Calculated properties

Task: estimate the DFT-PBEsol result for PbSi3C2Ge2 (Cm) (+1% (001) biaxial strain, out-of-plane dimension fixed).
Answer: density of states within about 0.2 eV of the Fermi energy 0.260 states/eV per atom, E_strain 1.966 meV/atom and ⟨σ∥⟩ (tension positive) 1.815 GPa

Q: What does HSE06@PBE give for AlGa2N3 (P3m1) ((0001) plane strained biaxially by +3%)?
A: The theoretical bandgap is 3.2 eV.
Experiment gives AlGa2N3 (alloy, P63mc) a band gap of 4.09 eV (film, photoluminescence peak).

Q: What does PET-OMAD-S (machine-learned potential) give for tantalum tetratelluride (TaTe4) (P4/mcc) (remark: without LO-TO splitting)?
A: The top zone-centre optical mode is 180 cm-1.

Q: What does DFT-r2SCAN give for Nb4C3Si MAX phase?
A: The lattice parameter a is 3.192 Å, the c is 22.78 Å, the mass density is 7.199 g/cc, the ⟨dNN⟩ is 2.271 Å, the shortest C–neighbor distance in the first coordination shell is 2.190 Å and the longest C bond length in the first coordination shell is 2.264 Å.

Q: What does DFT-r2SCAN give for BiKF4 (Cmmm) (fixed AgBiF4 cell)?
A: The theoretical bandgap is 3.5 eV.

Task: estimate the HSE06@PBE result for GaInS2 (P-6m2) (under uniaxial strain of -1.5% in the [0001] direction).
Answer: theoretical smallest direct gap 1.710 eV

Q: What does DFT-PBE give for a sheet of NbCoTe2 (-2% biaxial strain in its plane)?
A: The work function Φ is 4.2 eV.

Q: What does PET-OMat-S (machine-learned potential) give for Mo2Ti2ZrN5 (C2/m) ((001) plane strained biaxially by -3%)?
A: The E_strain is 37.40 meV/atom and the ⟨σ∥⟩ (tension positive) is -20.20 GPa.